First-principles data

Q: What does GFN1-xTB (tight binding) give for Sn3Si (P3m1) ((0001) plane strained biaxially by -2%)?
A: The V/N is 30.2 Å^3/atom.

Task: estimate the DFT (LDA) result for Ge2Ga2Te5 (R3m) ((0001) plane strained biaxially by +0.75%).
Answer: V/N 26.0 Å^3/atom

Q: What does PET-OMAD-S (machine-learned potential) give for Sc2PtZn (Fm-3m)?
A: The V/N is 17.4 Å^3/atom.

Measurements on NaCrSe2 (R-3m) find a volume of 20.34 Å³/atom (4 K, diffraction).
Task: estimate the SevenNet-0 (machine-learned potential) result for NaCrSe2 (R-3m).
Answer: V/N 21.1 Å^3/atom

Task: estimate the EAM (force field) result for TaCu (R-3m).
Answer: V/N 14.3 Å^3/atom

Task: estimate the MACE-MPA-0 (machine-learned potential) result for SrPbO2 (Pma2).
Answer: V/N 18.5 Å^3/atom

Q: What does MACE-MPA-0 (machine-learned potential) give for BeSe (P63/mmc)?
A: The V/N is 14.7 Å^3/atom.

Q: What does MACE-MPA-0 (machine-learned potential) give for HgZn4S5 (R3m)?
A: The V/N is 21.5 Å^3/atom.

Experimentally, unstrained C (Fd-3m) has a volume of 5.67 Å³/atom (293 K, diffraction).
Q: What does PBE+D4 give for diamond (carbon) ((111) plane strained biaxially by +1.5%)?
A: The V/N is 5.8 Å^3/atom.

Task: estimate the EAM (force field) result for Mo3Ni (Pm-3m).
Answer: V/N 15.8 Å^3/atom

Q: What does DFT-PBEsol give for Ag2CuAl (P4/mmm)?
A: The V/N is 14.8 Å^3/atom.

Task: estimate the DFT-PBEsol result for Ta4Co6RuCu (Cm).
Answer: V/N 12.7 Å^3/atom